Computed values

formula & space group & system & theory & remark & result & measured \\
\hline
indium gallium sulfide InGaS2 & - & ultrathin sheet, in the unit cell of InGaSe2 & rSCAN & doubtful & hole eff. mass (directional harmonic avg.) 2.538 m_0 & - \\
titanium vanadium oxide TiV3O8 & P2/m, no. 10 & biaxial ε_∥ = -0.5%, (001) plane & rSCAN & - & magnetic moment per atom 0.25 μB/atom & - \\
Mg4AlNbO8 & I-4 & - & GGA-PBE & - & CBM effective mass 0.43 m_0 & - \\
niobium sulfide Nb2S5 & Pmmn, no. 59 & - & rev-vdW-DF2 & - & theoretical E_g (direct) 0.836 eV & - \\
Sn2SSe & Pmn21, no. 31 & biaxial ε_∥ = -3%, (010) plane & rev-vdW-DF2 & - & largest S–ligand distance in the first coordination shell 2.697 Å; (010) out-of-plane strain 1.615 % & - \\
GeSi2O6 & C222, no. 21 & under uniaxial strain of -2.25% in the [001] direction, other dimensions fixed & rigid-ion Morse (force field) & - & ΔE vs. the undeformed cell 4.259 meV/atom; tension-positive uniaxial stress -4.087 GPa & - \\
barium triselenide & P-421m, no. 113 & biaxial ε_∥ = +0.75%, (001) plane & GGA-PBEsol & - & volume per atom 27.2 Å³ per atom & unstrained BaSe3 (P-421m): volume = 28.15 Å³/atom (diffraction) \\
SnSiGe2 & P-4m2 & - & GGA-PBE & - & cell length a 4.165 Å; c-axis length 5.926 Å; density ρ 4.717 g/cm3; average nearest-neighbor distance 2.517 Å; minimum distance from Ge to its nearest neighbors 2.477 Å; largest Ge–ligand distance in the first coordination shell 2.640 Å & - \\
rock-salt tantalum monocarbide & Fm-3m, no. 225 & - & GGA-PBEsol & - & bulk modulus B 345 GPa & bulk modulus = 330 GPa (298 K, isothermal) \\
NaNbS2 & P63/mmc & -3.6% biaxial strain in the (10-10) plane & r²SCAN & - & wavenumber of the lowest-lying optical phonon at the Brillouin zone centre (negative if imaginary) 65.32 cm-1 & - \\
barium calcium fluoride BaCaF4 & P4/mmm, no. 123 & biaxial ε_∥ = +1%, (001) plane & GGA-PBE & - & ΔE vs. the undeformed cell 0.944 meV/atom; avg. in-plane stress (+ = tension) 1.115 GPa & - \\
Th2S3-type titanium sesquioxide & - & - & SevenNet-0 (machine-learned potential) & - & volume per atom 9.2 Å³ per atom & Ti2O3 (R-3c): volume = 10.44 Å³/atom (diffraction) \\
SnHf3Se2S6 & - & ultrathin sheet, both in-plane lattice constants changed by +3% & GGA-PBEsol & - & ΔE vs. the undeformed cell 17.86 meV/atom; mean in-plane stress (σ_xx + σ_yy)/2 (negative in compression) 2.324 N/m & - \\
thallium metaphosphate & P-421c, no. 114 & +0.5% strain applied along the [001] axis & GGA-PBEsol & - & average strain perpendicular to the loading direction -0.148 % & - \\
δ-molybdenum mononitride & P63mc, no. 186 & -3% strain applied along the [1-100] axis & optB86b-vdW & doubtful: the cells may differ in a second way, such as a distortion that only some of them made, so their differences needn't come from the stated change & D(E) averaged from about 0.4 eV below to about 0.4 eV above E_F 0.421 states/eV per atom & - \\
trinickel boride & Pnma, no. 62 & -2.4% strain applied along the [010] axis & r²SCAN & - & largest B–ligand distance in the first coordination shell 2.216 Å; average strain perpendicular to the loading direction 0.860 % & - \\